r2SCAN+rVV10 predicts that the hafnium ruthenium tantalum oxide HfRuTaO7 in Pna21, orthorhombic has a net magnetic moment μ of 0.00 μ_B/atom.
r²SCAN gives BaCr2SnS5 in P-1 (remark: the magnetic order is undecided) a net magnetic moment μ of 0.67 μ_B/atom.
r²SCAN predicts that Gd4O5 in Pbca has a net magnetic moment μ of 0.00 μ_B/atom.
r²SCAN predicts that the zirconium ruthenium oxide ZrRu2O6 in Pmn21, orthorhombic has a net magnetic moment μ of 0.00 μ_B/atom.
r²SCAN predicts that K2PtCl6-type potassium hexahydridosilicate has a net magnetic moment μ of 0.00 μ_B/atom.
r2SCAN+rVV10 predicts that Li2MnS2 in I4/mmm has a net magnetic moment μ of 0.00 μ_B/atom.
r²SCAN gives the tantalum molybdenum carbide Ta3Mo3C in P4/mmm, tetragonal a net magnetic moment μ of 0.00 μ_B/atom.
r²SCAN predicts that the tantalum rhodium germanide TaRh3Ge3 in Cmcm, orthorhombic has a net magnetic moment μ of 0.00 μ_B/atom.
r2SCAN+rVV10 predicts that Fe2Ga2Te5 in Pmn21 has a net magnetic moment μ of 0.00 μ_B/atom.
r2SCAN+U predicts that the sodium calcium cobalt fluoride NaCaCoF6 in P-31c, trigonal (remark: the magnetic order is undecided) has a net magnetic moment μ of 0.00 μ_B/atom.
HSE06 gives the calcium titanium oxide CaTi2O4 in Cmcm, orthorhombic a net magnetic moment μ of 0.00 μ_B/atom.
r2SCAN+rVV10 predicts that CoAlCrBSe6 in P1, triclinic (remark: the magnetic order is undecided) has a net magnetic moment μ of 0.17 μ_B/atom.
r²SCAN predicts that the copper scandium aluminum oxide Cu2ScAlO4 in C2/m, monoclinic has a net magnetic moment μ of 0.00 μ_B/atom.
r²SCAN predicts that Sb2O3F4 in C2/c, monoclinic has a net magnetic moment μ of 0.00 μ_B/atom.
r²SCAN predicts that the dysprosium molybdenum oxide Dy2MoO5 in P4/m, tetragonal (remark: 4f moments left out) has a net magnetic moment μ of 0.00 μ_B/atom.
r²SCAN gives the iron gallium germanide FeGaGe2 in P-3m1, trigonal a net magnetic moment μ of 0.00 μ_B/atom.
Experimentally, CrTe1.6 (alloy, C2/m) has a saturation moment per atom of 0.9231 μB (saturation magnetization). r²SCAN predicts that the chromium telluride Cr5Te8 in P-3m1, trigonal has a net magnetic moment μ of 1.11 μ_B/atom.
r2SCAN+rVV10 predicts that the lanthanum gallium oxide LaGa3O6 in C2/c, monoclinic has a net magnetic moment μ of 0.00 μ_B/atom.
HSE06 predicts that the aluminum vanadium oxide Al2VO4 in I-42d, tetragonal has a net magnetic moment μ of 0.00 μ_B/atom.
r²SCAN predicts that ordered Hg0.5Zn0.5O in R-3m, rhombohedral has a net magnetic moment μ of 0.00 μ_B/atom.
r²SCAN predicts that the gallium aluminum arsenide Ga2AlAs3 in Cc, monoclinic has a net magnetic moment μ of 0.00 μ_B/atom.
r2SCAN+rVV10 gives the tantalum niobium selenide TaNb2Se5 in C2221, orthorhombic (remark: the magnetic order is undecided) a net magnetic moment μ of 0.08 μ_B/atom.
r2SCAN+rVV10 gives Rh2SiSe5 in R-3m, rhombohedral a net magnetic moment μ of 0.00 μ_B/atom.
r2SCAN+rVV10 gives La3MoAs5 in Pcca a net magnetic moment μ of 0.00 μ_B/atom.